Ba3SrTa2O9 (barium strontium tantalum oxide) (P-3m1), -1% biaxial strain parallel to (11-20)
functional: DFT-PBEsol
mean electron effective mass: 0.66 electron masses

orthorhombic CaTiO3 (Pnma)
functional: DFT-PBEsol
mean electron effective mass: 0.72 electron masses

ZrSnGeSi3N8 (R3m), uniaxial strain ε = +1.2% along [0001]
functional: DFT (LDA)
mean electron effective mass: 0.20 electron masses

Cd2Hg2S3Se (P3m1)
functional: TASK
mean electron effective mass: 0.12 electron masses

PbSi5N8 (R-3m)
functional: GFN1-xTB (tight binding)
mean electron effective mass: 0.29 electron masses

Pb2ZrSnO6 (lead zirconium tin oxide) (P4mm), ε_biax = -2.25% in the (100) plane, all other strains zero
functional: DFT-PBEsol
mean electron effective mass: 0.31 electron masses

h-BN
functional: GFN1-xTB (tight binding)
mean electron effective mass: 0.71 electron masses

ordered W0.25Mo0.75S2 (Imm2), ε_biax = +2% in the (010) plane, all other strains zero
functional: GFN1-xTB (tight binding)
mean electron effective mass: 0.75 electron masses

In8P3As5 (Pm), Pm order with 46% unlike pairs
functional: LAK
mean electron effective mass: 0.06 electron masses

Bi2S3 (Pnma), +1% uniaxial strain along [010]
functional: PBE+D3(BJ)
mean electron effective mass: 0.39 electron masses
measured: Bi2S3 (Pnma): electron mass 0.76 m_e (polycrystal, 3.4e+19 carriers per cm³, 295 K)

InBr, sheet
functional: DFT-PBE
mean electron effective mass: 0.29 electron masses

Sc4GaB2N7 (Cm)
functional: DFT-PBE
remark: doubtful
mean electron effective mass: 0.93 electron masses

MgSiN2 (R3m), +1.5% biaxial strain parallel to (0001)
functional: AM05
mean electron effective mass: 0.25 electron masses

ordered GaP0.25As0.75 (Cm)
functional: DFT-PBEsol
mean electron effective mass: 0.08 electron masses
measured: GaP0.25As0.75 (alloy, F-43m): electron mass 0.15 m_e (5.7e+18 carriers per cm³, 300 K, n-type, reflectivity and Faraday rotation)

ZrGeO4 (Cmmm)
functional: rSCAN
mean electron effective mass: 0.40 electron masses

ordered Sn0.5Ge0.5C (Cm), -0.5% biaxial strain parallel to (001)
functional: DFT-PBEsol
remark: doubtful
mean electron effective mass: 0.34 electron masses

MgZnF4 (Cmmm)
functional: GLLB-SC
mean electron effective mass: 0.60 electron masses

KCu2NbSe4 (Ama2)
functional: PW91
remark: doubtful
mean electron effective mass: 1.48 electron masses

chalcopyrite CuGaTe2
functional: DFT-r2SCAN
mean electron effective mass: 0.08 electron masses

In2AlP3 (indium aluminum phosphide) (P3m1), uniaxial strain ε = -1.6% along [0001]
functional: DFT-PBE
mean electron effective mass: 0.10 electron masses

CdSn2ZnO4 (Imm2)
functional: rev-vdW-DF2
mean electron effective mass: 0.92 electron masses

phenacite-type Ge3N4
functional: DFT-PBE
mean electron effective mass: 0.23 electron masses

calcite-type GaBO3 (R-3c), +1.2% biaxial strain in the (0001) plane
functional: DFT-PBEsol
mean electron effective mass: 0.55 electron masses

ordered Hf0.25Ti0.75O2 (P2/m)
functional: PBE+U
remark: doubtful
mean electron effective mass: 0.85 electron masses

In2Ga4P5As (Cm), uniaxial [100] strain of -3.6%, laterally clamped
functional: revPBE
mean electron effective mass: 0.28 electron masses

WO3 (tungsten oxide) (P4/nmm), -1% biaxial strain parallel to (100)
functional: PBE+SOC
mean electron effective mass: 0.24 electron masses
measured: unstrained WO3 (P21/c): electron mass 0.9 m_e (298 K, approximate value)

K4CuAgP2 (potassium copper silver phosphide) (C2/m), +1% biaxial strain parallel to (100)
functional: DFT-PBEsol
mean electron effective mass: 0.39 electron masses

tetragonal perovskite BaTiO3, uniaxial [100] strain of +1%, laterally clamped
functional: GLLB-SC
mean electron effective mass: 0.83 electron masses
measured: BaTiO3 (P4mm): electron mass 6.5 m_e (n-type)

B3N2P (Cm), uniaxial [010] strain of +2.4%, laterally clamped
functional: DFT-PBEsol
mean electron effective mass: 0.48 electron masses

NaFeAsO4 (Pnma)
functional: DFT-r2SCAN
remark: not the ground state
mean electron effective mass: 0.41 electron masses

cinnabar HgTe
functional: AM05
mean electron effective mass: 0.51 electron masses
measured: HgTe (F-43m): electron mass 0.029 m_e (5.1e+17 carriers per cm³, 300 K, at Fermi level, degenerate n-type, transverse magnetic field thermopower)

YScTa2O8 (yttrium scandium tantalum oxide) (P2)
functional: DFT-PBE
remark: doubtful
mean electron effective mass: 1.81 electron masses